DFT results

Formula  Symmetry  System  observed  Functional  Remark  Result
In2GaAlAs4  Pmm2  neutral As-on-In antisite, 32-atom cell, from the pure elements  -  LDA  doubtful: it includes the strain energy of another functional's geometry  energy of formation 1.68 eV
Zn2Ni3O8  P63mc  neutral interstitial Zn (Zn(i)), calculated in a cell of 26 atoms  -  r²SCAN  -  net spin magnetic moment per cell 2.001 Bohr magnetons; maximum site-projected spin moment 0.822 Bohr magnetons
ScAg2Al  Fm-3m  -  volume 17.68 Å³/atom (diffraction)  PET-OMat-S (machine-learned potential)  -  average volume per atom 18.0 Å3/atom
Li6ZnCl8  Fm-3m  neutral F interstitial, 30-atom cell, from the pure elements  -  PBEsol+D3  doubtful: it includes the strain energy of another functional's geometry  energy of formation -0.38 eV
HfSSe  P21/m  2D sheet, 2L  -  HSE06@PBE  -  ionization potential 6.31 eV
InAlSe2  -  sheet  -  PBEsol  -  theoretical band gap 1.53 eV
In3Sb3SeTe5S3  Cm  -  -  PBE+D3(BJ)  -  crystallographic density Dx 6.126 g/cm3; mean distance to the closest neighbouring atom 2.781 Å; cell parameter a 20.92 Å; lattice parameter b 4.108 Å; lattice parameter c 10.78 Å; conventional unit-cell parameter β 117.0 degrees
β-silicon nitride  -  S replacing N (SN) (site 1 of 2), site fraction 1/24  -  SevenNet-l3i5 (machine-learned potential)  -  substitution energy E_sub 3.05 eV
nickel monoaluminide  R-3m  neutral vacant Al site (VAl), biaxially strained by +1.6% in the (0001) plane ({111} in cubic notation), cell of 32 atoms  -  rev-vdW-DF2  -  DOS within ~0.4 eV of EF 0.554 states/eV per atom
fluorite-type niobium dihydride  -  neutral vacant Nb site (VNb), calculated in a cell of 48 atoms  -  r²SCAN  -  DOS within ~0.4 eV of EF 0.349 states/eV per atom
Al6YLa  P-6m2  (11-20) facet, 16.1 Å thick film  -  r²SCAN  -  theoretical band gap 0.00 eV
TiHfN  Cmmm  neutral vacant N site (VN) (next to 2 Hf and 4 Ti), calculated in a cell of 24 atoms  -  PBE  -  DOS within ~0.4 eV of EF 0.584 states/eV per atom
hexagonal lithium phosphide  P63/mmc  S replacing P (SP), site fraction 1/6  -  HSE06  -  theoretical energy gap between occupied and unoccupied states 0.000 eV
SnTaS2Se2  Pm  neutral S antisite on the Se site (SSe) (next to 2 Sn and 1 Ta), pure-element reservoirs, 24-atom supercell  -  r2SCAN+SOC  doubtful: it includes the strain energy of another functional's geometry  energy of formation -0.31 eV
In3AsSbP  Cmc21  -  -  RPBE+D3  -  DOS within ~0.4 eV of EF 0.419 states/eV per atom
Pb2SeTe  R-3m  (11-20) facet, 9.0 Å thick film  -  LDA  doubtful: it includes the strain energy of another functional's geometry  surface energy per unit area 0.41 J m⁻²
Au3Pt  C2/m  (010) facet, 8.5 Å thick film  -  PBE  doubtful: it includes the strain energy of another functional's geometry  surface energy per unit area 1.09 J m⁻²
Si3GeC2  Cm  -  -  PET-OMat-S (machine-learned potential)  -  mixing enthalpy with respect to Imm2 SiGe and Imm2 SiC 60.65 meV per atom
In3GaSbP3  R3m  -  -  PET-MAD-S 1.6 (machine-learned potential)  -  G_Hill 30.50 GPa; VRH-averaged elastic modulus E 78.37 GPa; highest phonon frequency at q = 0 for the cell used in the calculation 308.6 cm⁻¹; mixing enthalpy with respect to P-43m In3GaP4 and P-43m In3GaSb4 50.23 meV per atom; ν (Hill average) 0.285; calculated Vickers hardness (empirical relation) 4.606 GPa
NbAs  I41md  (100) surface, 8.6 Å film  bulk NbAs (I41md): band gap 0 eV (metallic, no gap)  HSE06  -  theoretical band gap 0.00 eV
Sc3InN4  Pm-3m  neutral In-on-Sc antisite, 32-atom cell  -  LDA  -  theoretical largest energy gap near the Fermi level 0.513 eV; theoretical energy gap between occupied and unoccupied states 0.513 eV
AlGa2P3  I-4m2  -  -  PET-MAD-S 1.6+D3(BJ) (machine-learned potential)  -  E_form -0.59 eV atom⁻¹
LiMgP  P-62m  -  -  PET-OMat-S+D3(BJ) (machine-learned potential)  -  average volume per atom 14.9 Å3/atom
Mo2WN3  P-6m2  (11-20) facet, 5.7 Å thick film  -  PET-MAD-S 1.6 (machine-learned potential)  -  surface energy per unit area 2.09 J m⁻²
Al2NP  P3m1  (11-20) facet, 6.9 Å thick film  -  PBE  -  ionization potential 5.27 eV
InAgI4  P2/m  2D sheet, 2L  -  r²SCAN  -  E_vac − E_CBM 4.95 eV
InGaAl2Sb4  I-42m  neutral In-on-Al antisite, 32-atom cell  -  PBE0  -  theoretical largest energy gap near the Fermi level 2.034 eV; theoretical energy gap between occupied and unoccupied states 2.034 eV
Zn2Al3  Immm  (010) surface, 7.1 Å film  -  PBEsol  -  mean distance to the closest neighbouring atom 2.746 Å; film thickness (nucleus to nucleus) 5.485 Å; separation of the closest pair of atoms 2.742 Å
SnZn2Mg2SiO8  Imm2  -  -  r2SCAN+D3(BJ)-ATM  -  highest phonon frequency at q = 0 for the cell used in the calculation 798.2 cm⁻¹; mixing enthalpy with respect to F-43m Mg4SnSiO8 and F-43m Zn4SnSiO8 -3.081 meV per atom
2H-CuScO2  P63/mmc  neutral vacant O site (VO), calculated in a cell of 32 atoms  -  PBE  -  displacement d_max of the most displaced host atom 0.364 Å
Au3InO2  R-3m  (0001) facet, 10.1 Å thick film  -  SevenNet-l3i5 (machine-learned potential)  -  surface energy per unit area 0.14 J m⁻²
MoWSeTe3  P3m1  neutral W antisite on the Se site (WSe), pure-element reservoirs, 24-atom supercell  -  rev-vdW-DF2  -  energy of formation 5.28 eV